DFT results

Experiment gives unstrained SiO2 (P42/mnm) an optical gap of 8.75 eV (single crystal, 290 K, optical absorption threshold).
Task: estimate the PBEsol0 result for SiO₂ (silicon dioxide) in C222₁, orthorhombic (+3% uniaxial strain along [001]).
Answer: calculated smallest direct gap 8.185 eV

Q: What does WC give for MgCd₂S₃ in P3̄m1, trigonal (-1.5% biaxial strain in the (0001) plane, other dimensions held)?
A: The calculated smallest direct gap is 1.355 eV.

Task: estimate the GGA-PBEsol result for ZnMg3SeTe3 in Pmm2.
Answer: calculated smallest direct gap 1.505 eV

Task: estimate the LDA result for InGaSTe₂ in Cc, monoclinic (-0.5% biaxial strain in the (001) plane).
Answer: calculated smallest direct gap 1.021 eV

Q: What does HSE give for MgSeO₄ (magnesium selenate) in I4̄, tetragonal (-1.5% biaxial strain in the (001) plane)?
A: The calculated smallest direct gap is 6.310 eV.

Task: estimate the HSE result for SnTiF₆ in Fm3̄m, cubic.
Answer: calculated smallest direct gap 4.064 eV

Q: What does HSE give for ScAlCO in P6₃mc, hexagonal (+1.6% uniaxial strain along [1-100])?
A: The calculated smallest direct gap is 3.382 eV.

Task: estimate the HSE12 result for HP3-silicon disulfide (+2.25% shear strain between [110] and [001]).
Answer: calculated smallest direct gap 4.652 eV

In experiments on unstrained CdTe (zinc blende, F-43m), the band gap is 1.5 eV.
Task: estimate the HSE result for cinnabar-type cadmium telluride in P3₁21, trigonal (+1% uniaxial strain along [1-100], other dimensions held).
Answer: calculated smallest direct gap 0.880 eV, energy relative to the unstrained cell 0.621 meV/atom and uniaxial stress, positive in tension 0.632 GPa

Measurements on SrGeO3 (Pm-3m) find a smallest direct gap of 3.5 eV (cubic perovskite).
Q: What does revTPSS give for SrGeO₃ (strontium germanate) in Pm3̄m, cubic (remark: doubtful: the gap is so narrow that the bands may be crossed or inverted)?
A: The calculated smallest direct gap is 0.848 eV.

As measured, unstrained AlP (F-43m) has a smallest direct gap of 3.6 eV (298 K).
Task: estimate the sX-LDA result for AlP (aluminium phosphide) in P4₂/mnm, tetragonal (on the lattice of AlAs).
Answer: calculated smallest direct gap 2.170 eV

Task: estimate the GW (G₀W₀@r2SCAN) result for NaCaLaBr₆ in P3, trigonal (on the lattice of NaSrLaBr6).
Answer: calculated smallest direct gap 6.506 eV

Task: estimate the HSE result for SrGaPO in P3m1, trigonal (on the lattice of BaGaPO).
Answer: calculated smallest direct gap 2.289 eV

Q: What does WC give for YCuS₂ in P2/m, monoclinic?
A: The calculated smallest direct gap is 1.438 eV.

Task: estimate the WC result for AlSiCN in P3m1, trigonal (at 2 GPa).
Answer: calculated smallest direct gap 4.211 eV

Q: What does r2SCAN+rVV10 give for SrBaO₄ in C2, monoclinic (on the lattice of SrCaO4)?
A: The calculated smallest direct gap is 3.110 eV.

Q: What does GGA-PBEsol give for Sc₂InN₃ in P3̄m1, trigonal?
A: The calculated smallest direct gap is 2.070 eV.

Task: estimate the DD-r2SCANH+SOC result for Na₂CaZnF₆ in Fm3̄m, cubic.
Answer: calculated smallest direct gap 11.07 eV

Task: estimate the DD-r2SCANH result for SbS₂ in C2/m, monoclinic (+0.5% biaxial strain in the (001) plane).
Answer: calculated smallest direct gap 1.365 eV

Task: estimate the HSE result for GaAlSb₂ in R3m, rhombohedral.
Answer: calculated smallest direct gap 0.970 eV

Task: estimate the GW (G₀W₀@HSE06) result for ScAuTe₂ in R3̄m, rhombohedral.
Answer: calculated smallest direct gap 2.080 eV

Q: What does HSE give for SnSi₇ in P4̄m2, tetragonal?
A: The calculated smallest direct gap is 0.929 eV.

Task: estimate the M05-2X result for Tl₂HfBr₆ (thallium hafnium bromide) in C2/m, monoclinic.
Answer: calculated smallest direct gap 6.859 eV

Q: What does PBEsol0 give for Pb₃CdSTe₃ in Amm2, orthorhombic (on the lattice of Pb3ZnSTe3)?
A: The calculated smallest direct gap is 1.493 eV.